{"formula": "Ca2DyCoSb3", "sg": "Pnma", "xc": "PBE", "V/N [Å3/atom]": 27.6}
{"formula": "macedonite (PbTiO3)", "case": "[110] axis strained uniaxially by -0.8%", "xc": "PBEsol", "V/N [Å3/atom]": 12.7, "measured": "unstrained PbTiO3 (P4mm): volume = 12.62 Å³/atom (298 K, diffraction)"}
{"formula": "Ti5Nb2NiSi8", "sg": "Pm", "case": "-1% (001) biaxial strain", "xc": "PET-OMat-S (machine-learned potential)", "V/N [Å3/atom]": 14.9}
{"formula": "cubic perovskite NaTaO3", "case": "at 16 GPa", "xc": "MACE-MPA-0 (machine-learned potential)", "V/N [Å3/atom]": 11.7, "measured": "NaTaO3 (Pm-3m) at ambient pressure: volume = 12.15 Å³/atom (diffraction)"}
{"formula": "delta-Al3Ni2", "sg": "P-3m1", "xc": "PBEsol", "V/N [Å3/atom]": 13.5}
{"formula": "Hf2VC3", "sg": "C2/m", "case": "[010] axis strained uniaxially by +1%", "xc": "PBE", "V/N [Å3/atom]": 11.4}
{"formula": "Sn4C3Ge", "sg": "R3m", "xc": "rev-vdW-DF2", "V/N [Å3/atom]": 19.0}
{"formula": "MoRu", "sg": "P-6m2", "case": "-2.4% (0001) biaxial strain", "xc": "MACE-MPA-0 (machine-learned potential)", "V/N [Å3/atom]": 14.5}
{"formula": "Li2MgBi", "sg": "P4/mmm", "xc": "PBE+D3(BJ)", "V/N [Å3/atom]": 19.8}
{"formula": "Na6AsBi", "sg": "P-6m2", "xc": "PET-MAD-S 1.6 (machine-learned potential)", "V/N [Å3/atom]": 27.7}
{"formula": "Pt2NiCu3", "sg": "P-3m1", "xc": "MACE-MPA-0 (machine-learned potential)", "V/N [Å3/atom]": 13.4}
{"formula": "Ta2CP", "sg": "P6_3/mmc", "xc": "PET-OMAD-S (machine-learned potential)", "V/N [Å3/atom]": 13.3}